According to PET-MAD-S 1.6 (machine-learned potential), a neutral Sc vacancy (next to 3 Se and 3 Te) in GeSc2Se2Te2 in R3m (28-atom cell, from the pure elements) (remark: doubtful: it includes the strain energy of another functional's geometry) has a formation energy of 3.64 eV.

According to GGA-PBE, a neutral Te-on-Se antisite (TeSe) (next to 1 Al and 2 In) in a sheet of ordered InAlSe₁.₅Te₁.₅ (20-atom cell) (remark: doubtful) has an electron affinity of 4.83 eV.

According to HSE03, a two-dimensional (2D) nanosheet of trigonal PtS₂ in No. 164 (1 layer) has a calculated minimum direct band gap of 2.670 eV.

At the GGA-PBE level, a (100)-oriented surface of tetragonal TaTe₄ in No. 124 (13.3 Å film) shows an electron work function of 4.82 eV.

According to r2SCAN+rVV10, trigonal WNbSSe₃ in No. 156 has a density of states within about 0.4 eV of the Fermi energy of 0.369 states/eV per atom.

According to GGA-PBE, a neutral Ta-on-Al antisite (TaAl) (next to 8 Al, 3 Nb and 1 Ta) in monoclinic ordered Ta₀.₅Nb₀.₅Al₃ in No. 12 (24-atom cell, from the pure elements) has a formation energy of 1.76 eV.

At the PET-OMAD-S (machine-learned potential) level, a neutral vacancy on the In sublattice (VIn) in AuCu3-type In₃Y (32-atom cell, In-rich) shows a formation energy of 1.00 eV.

At the r²SCAN level, a neutral Si vacancy in Ge3Si in P3m1 (36-atom cell, Ge-rich) (remark: doubtful: it includes the strain energy of another functional's geometry) shows a formation energy of 2.82 eV.

At the GGA-PBE level, Cr incorporated on the Mn sublattice (CrMn) (next to 4 Fe and 4 Mn) in rhombohedral Fe₃Mn₃Si₂ in No. 160 (16.7% Cr) (remark: doubtful) shows a length of lattice vector a of 3.954 Å, a lattice parameter c of 19.38 Å, an average distance from the dopant site to its 8 nearest neighbors of 2.413 Å and a relative variation of the volume per atom of -0.590 %.

At the rev-vdW-DF2 level, As incorporated on the Se sublattice (AsSe) (site 4 of 5) in trigonal Mo₃NbSe₅Te₃ in No. 156 (20% As) shows a total spin magnetic moment of the cell of 0.202 μB and a largest on-site spin moment of 0.109 μB.

At the GGA-PBEsol level, tetragonal Bi₂O₂Se in No. 139 shows a volume per atom of 18.2 Å3/atom. In the lab, Bi2O2Se (I4/mmm) shows a volume of 18.49 Å³/atom (diffraction).

According to DFT-LDA, SrRu2As2 in I4/mmm (remark: doubtful: it includes the strain energy of another functional's geometry) has a formation energy from the elements of -0.67 eV/atom.